DFT results

[PBEsol] Zn6Cu4PdNi [#139]: volume = 12.5 A^3/atom
[HSE06] AlLa4SbSeS [#2]: volume = 30.3 A^3/atom
[PET-OMat-S (machine-learned potential)] Ti3Cu8 [#12]: volume = 13.1 A^3/atom
[HSE06] SnMg2SiAs4 [#82]: volume = 25.4 A^3/atom
[HSE06] Ba2SiS4 [#11]: volume = 27.4 A^3/atom
[r2SCAN] Tl2Te3 [#15]: volume = 34.8 A^3/atom [observed: Tl2Te3 (Cc): volume = 32.91 Å³/atom (diffraction)]
[r2SCAN] NiCu5Sb2 [#139]: volume = 14.1 A^3/atom
[PBEsol] NiCo4 [#71]: volume = 10.4 A^3/atom